Simulation summary

| Compound | Symmetry | Case | experiment | Theory | Calculated band gap [eV] |
|---|---|---|---|---|---|
| CaNi₂Ge₂ | I4/mmm, #139 | at the lattice parameters of CaNi₂Si₂ | - | LAK | 0.0 |
| Ag₂TaNbO₆ | R3, #146 | (0001) plane strained biaxially by -1.5% | - | HSE06 | 3.0 |
| Zr₄S₅Se₃ | P3m1, #156 | - | - | LDA (VWN) | 0.0 |
| MgZn₃O₄ | P3m1, #156 | - | Mg0.25Zn0.75O (alloy, wurtzite, P63mc): band gap 3.8 eV (film, 300 K, optical absorption) | HSE06@PBE | 2.9 |